DFT results

AlB5P6 [P-6m2, No. 187] was studied in PBE+D3(BJ), where its calculated band gap equals 0.71 eV.
AuCu3-type ScIn3 was studied in DFT-PBEsol, where its volume per atom equals 22.1 A^3/atom. In the lab, ScIn3 (Pm-3m) shows a volume of 22.18 Å³/atom (diffraction).
Ca5ZnO6 [P-6m2] was studied in DFT-PBE, where its harmonic mean of the directional hole effective masses equals 3.759 m₀.
Cu2CaSnSe4 [I-42m] was studied in PET-OMAD-S+D3(BJ) (machine-learned potential) (remark: doubtful: it relaxed to a cell whose proportions differ from the given one's by over 8%), where its c11 equals 80.39 GPa, its c12 equals 66.07 GPa, its c13 equals 51.05 GPa, its c33 equals 47.53 GPa and its c44 equals -3.60 GPa.